Computed values

Task: estimate the HSEsol result for Cs2ZnBrCl3 (P212121, No. 19).
Answer: volume per atom 35 Å^3/atom

In experiments on SrCN2 (R-3m), the volume is 17.12 Å³/atom (293 K, diffraction).
Task: estimate the PBE result for β-SrCN2 (R-3m).
Answer: volume per atom 18 Å^3/atom

Q: What does r²SCAN give for antiperovskite Ce3InN?
A: The density ρ is 7.33 g/cm3, the energy above the lowest-energy combination of other phases is -82 meV per atom, the E_coh per atom is 4.83 eV/atom and the N(EF) is 0.85 per eV per atom.

Q: What does r²SCAN give for GdAgZnP2 (P3m1)?
A: The largest atomic magnetic moment is 6.98 Bohr magnetons, the magnetization is 0.00 T and the energy change from FM to the most stable non-FM ordering is -1 meV per magnetic atom.

Q: What does r2SCAN+rVV10 give for Li4CuAlSe4 (P-1, No. 2)?
A: The volume per atom is 18 Å^3/atom.

Task: estimate the r2SCAN+rVV10 result for Cs2FeGaS4 (C2).
Answer: net magnetic moment μ 0.0 μ_B/atom

Task: estimate the PBE result for Nd2AlO3N (I4mm).
Answer: formation energy from the elements -2.7 eV/atom

Q: What does PBEsol+DMFT at 600 K, paramagnetic give for CrCl2 (Pnnm, No. 58) (double counting: following, kelvin: 600)?
A: The Eg (DMFT, paramagnetic) is 1.7 eV, the largest PM-state long-lived site magnetic moment along one axis calculated with DMFT is 3.9 Bohr magnetons and the highest DMFT-calculated instantaneous local moment along the quantization axis is 4.00 Bohr magnetons.

Q: What does r²SCAN give for TiV2SnH2 (Ama2, No. 40)?
A: The volume per atom is 11 Å^3/atom.

Measurements on GaTaO4 (P2/c) find a band gap of 4.61 eV (powder, diffuse reflectance).
Q: What does HSE06 give for GaTaO4 (C2/m, No. 12)?
A: The theoretical electronic band gap is 5.8 eV.

Task: estimate the r²SCAN result for Ba3FeN3 (P63/m, No. 176).
Answer: volume per atom 23 Å^3/atom

Task: estimate the PBE result for AlAsO4 (P21/c, No. 14).
Answer: shear elastic modulus 137 GPa and Young's modulus of elasticity 333 GPa

Task: estimate the PBE result for CoZnGa2 (P21/c, No. 14).
Answer: net magnetic moment μ 0.0 μ_B/atom

Q: What does PBE give for Hf2Ta2O9 (P-1, No. 2)?
A: The density ρ is 9.16 g/cm3, the energy above the lowest-energy combination of other phases is 69 meV per atom and the E_coh per atom is 7.46 eV/atom.

Q: What does PBEsol+U+V give for Rb2MnF5 (P4/mmm, No. 123) (element: Mn)?
A: The average linear-response Hubbard U is 5.34 eV, the linear-response inter-site V averaged over the ligands is 1.40 eV and the d-orbital contribution to the valence band maximum from PBEsol+U+V is 45 %.

Q: What does r²SCAN give for CrNi3B4 (Pm, No. 6)?
A: The formation energy from the elements is -0.3 eV/atom.

Task: estimate the HSE06+D3 result for KBiSc2Se6 (Cm, No. 8).
Answer: formation energy from the elements -1.3 eV/atom

Task: estimate the r²SCAN result for Ir2CoGe (I4/mmm, No. 139).
Answer: net magnetic moment μ 0.6 μ_B/atom

Q: What does r²SCAN give for BaLaScO4 (P21, No. 4)?
A: The theoretical electronic band gap is 4.2 eV.

Task: estimate the PBEsol result for ThAuSi (P-6m2, No. 187).
Answer: ωln 7.8 meV, London penetration depth λL in the clean limit 83 nm, coherence length ξ of the defect-free superconductor 22 nm, superconducting gap variation over the Fermi surface 22 % and λ × mean-squared phonon energy 187 meV²

Task: estimate the r²SCAN result for NaNiAs (P63/mmc, No. 194).
Answer: volume per atom 19 Å^3/atom

In experiments on Bi2ZnB2O7 (orthorhombic, Pba2), the density is 7.036 g/cm³ (single crystal).
Q: What does r2SCAN+rVV10 give for Bi2ZnB2O7 (P-421m, No. 113)?
A: The density ρ is 7.50 g/cm3, the energy above the lowest-energy combination of other phases is 1 meV per atom and the E_coh per atom is 5.26 eV/atom.

Q: What does r²SCAN give for LiMo2BO8 (Pc, No. 7)?
A: The volume per atom is 12 Å^3/atom.

When Ag2HgI4 (I-4) is measured, the density is 6.02 g/cm³.
Q: What does r²SCAN give for Ag2HgI4 (I-4)?
A: The density ρ is 5.74 g/cm3, the energy above the lowest-energy combination of other phases is -4 meV per atom and the E_coh per atom is 1.94 eV/atom.